Computed values

* LuNi2TaO6 in R3: PBEsol cell volume per atom 11.0 Å³ per atom
* In5ReCe in P4/mmm: PBEsol cell volume per atom 23.3 Å³ per atom
* RhCo5Mo2 in Amm2, +3% biaxial strain in the (010) plane: PBEsol longest center-to-vertex distance in the Mo coordination polyhedron 2.694 Å, ε⊥ (normal to the (010) plane) -1.931 %
* Zn2OCl2 in Fddd, +1.5% uniaxial strain along [001]: r²SCAN strain energy per atom 1.215 meV atom⁻¹, σ (uniaxial, tension positive) 1.444 GPa
* Fe4MnCoPt4Ni2 in P4mm: PET-OMat-S (machine-learned potential) enthalpy of formation -0.14 eV per atom
* Mo4UC4 in I4/m: SevenNet-l3i5 (machine-learned potential) K0 212 GPa
* AlPtSr2 in R3m: MACE-MPA-0 (machine-learned potential) K0 24 GPa
* tetragonal NbGdO4: HSE06 total magnetic moment per atom 1.17 μ_B/atom
* GePSe in C2/m: r2SCAN+D3(BJ) ⟨dNN⟩ (P site, 3-fold coordination) 2.323 Å
* Ir6FeW in P4/mmm: LDA N(E) within ~0.4 eV of EF 0.755 states/eV per atom, largest atomic spin magnetic moment 2.679 μB
* Y5Ge2O12 in C2/m, -3.6% uniaxial strain along [100]: MACE-MPA-0 (machine-learned potential) cell volume per atom 13.1 Å³ per atom
* Ga6N3PAs2 in P3m1: PET-OMAD-S (machine-learned potential) (remark: without LO-TO splitting) top zone-centre optical mode 618 cm^-1
* hcp Cd, at 3 GPa: r²SCAN (remark: doubtful: the k-mesh, or the interpolation on it, may be too coarse) change in cell volume -6.332 %
* V3NbO10 in P1: HSE06 cell volume per atom 13.3 Å³ per atom
* Cs2HgSe2 in C2/m: HSE06 calculated minimum vertical band gap 2.624 eV; vs expt.: Cs2HgSe2 (Pbam): optical gap 2.9 eV (powder, diffuse reflectance onset)
* BaCaNb2O6 in P4/mmm: r²SCAN enthalpy of formation -3.09 eV per atom